Formula, Space group, System, observed, Theory, Remark, Result
21R-SiC, R3m, -, SiC (P3m1): volume = 10.33 Å³/atom (diffraction), PET-MAD-S 1.6 (machine-learned potential), -, volume 10.4 Å³ per atom
ordered Hf0.125Zr0.875N, #139, uniaxially strained by +1% along [100], -, PET-OMat-S (machine-learned potential), -, volume 12.1 Å³ per atom
Bi2Te2S, -, "ultrathin sheet, biaxial in-plane strain ε = +4%", -, PBE, -, mean distance to the nearest neighbour 3.079 Å; height between the outermost atoms 6.792 Å; shortest distance from S to its first shell of neighbours 3.072 Å; longest distance from S to its first shell of neighbours 3.072 Å
In2AlGaAs4, P3m1, at 3 GPa, -, HSE06, -, calculated smallest direct gap 1.054 eV
zinc-blende GaSb, F-43m, -, -, MACE-MPA-0+D3(BJ) (machine-learned potential), -, volume 28.7 Å³ per atom
GeAs2S2Te2, #44, -, -, PBEsol, -, formation energy 0.00 eV per atom
Ru2PdNiSi4, Pm, -, -, PBEsol, doubtful, density of states within about 0.2 eV of the Fermi level 0.211 states/eV per atom
MnHg3OF6, P63mc, -, -, PBE+U, -, net magnetic moment 0.46 μB per atom
Zn9Co2K, #191, pressurized to 6 GPa, -, PBEsol, -, density of states within about 0.4 eV of the Fermi level 0.660 states/eV per atom
ordered Zn3Ga0.5Al1.5O6, #8, -, -, r2SCAN, -, shortest distance from Al to its first shell of neighbours 1.760 Å; longest distance from Al to its first shell of neighbours 2.023 Å
LaLuO3 (lanthanum lutetium oxide), #156, -, -, PBE, doubtful, hole mass (harmonic mean over directions) 1.152 m_e
TiFe2PbO6, #146, -, -, SevenNet-l3i5 (machine-learned potential), -, bulk modulus 133 GPa
AuGa3, Amm2, -, -, MACE-MPA-0 (machine-learned potential), -, lowest optical phonon at the zone centre (negative if imaginary) 33.32 cm⁻¹
Ta2Hf3S2Se8, #8, -, -, PBE, -, density of states within about 0.4 eV of the Fermi level 0.321 states/eV per atom
ordered K0.5Li0.5Ta0.5Nb0.5O3, #146, -, -, SevenNet-l3i5+D3(BJ) (machine-learned potential), -, formation energy -2.55 eV per atom
TiRuLa2O6, #225, -, -, PBE0, -, calculated smallest direct gap 2.827 eV